Simulation summary

## Lu2C3N6 (space group R32)
AM05 results
average volume per atom: 15.2 A^3/atom
experiment: volume 15.16 Å³/atom (293 K, diffraction)

## RbK3Na4S4 (space group I4mm)
PBEsol results
average volume per atom: 25.8 A^3/atom

## ScSnTe (space group P4/nmm), (001) in-plane biaxial strain of +0.5%
LDA results
average volume per atom: 23.5 A^3/atom

## ZnTi (space group P4/nmm)
LDA results
average volume per atom: 14.5 A^3/atom

## kotulskite (PdTe) (space group P63/mmc), -0.5% biaxial strain in the (0001) plane
PBEsol results
average volume per atom: 20.9 A^3/atom
experiment: unstrained PdTe (P63/mmc): volume 21.17 Å³/atom (diffraction)

## silver aluminum sulfide (space group R-3m)
r²SCAN results
average volume per atom: 19.7 A^3/atom
experiment: AgAlS2 (P3m1): volume 18.14 Å³/atom (diffraction)

## B2 TiRu
r2SCAN+SOC results
average volume per atom: 14.4 A^3/atom
experiment: volume 14.47 Å³/atom (diffraction)

## Cd3ZnSeTe3 (space group R3m)
optB88-vdW results
average volume per atom: 33.3 A^3/atom